Calculated properties

| crystal | space group | case | functional | V/N [Å³/atom] | observed |
|---|---|---|---|---|---|
| HgCdSeTe | P3m1 | biaxial ε$_{∥}$ = -1%, (0001) plane | PBE | 33 | - |
| hexagonal tungsten mononitride | P$\bar{6}$m2 | biaxial ε$_{∥}$ = -1.6%, (0001) plane | PBE | 10 | unstrained WN (P-6m2): volume 10.23 Å³/atom (diffraction) |
| HfTaMoSi6 | P2, No. 3 | (100)-plane biaxial strain: +3.6% | PBEsol | 15 | - |
| NbSnBa$_{2}$O$_{6}$ | P4/mmm | - | AM05 | 14 | - |
| anti-CdI2-type dititanium oxide | - | - | PBEsol | 12 | - |
| ordered Mg$_{0.5}$Cd$_{0.5}$Te | I$\bar{4}$2d | - | PET-OMAD-S+D3(BJ) (machine-learned potential) | 33 | - |
| nickel monoaluminide (NiAl) | C2/m | biaxial ε$_{∥}$ = +2%, (010) plane | EAM (force field) | 13 | unstrained NiAl (Pm-3m): volume 11.96 Å³/atom (diffraction) |
| Ta$_{2}$S$_{5}$ | P2/m | at 3 gigapascals | PBEsol | 23 | - |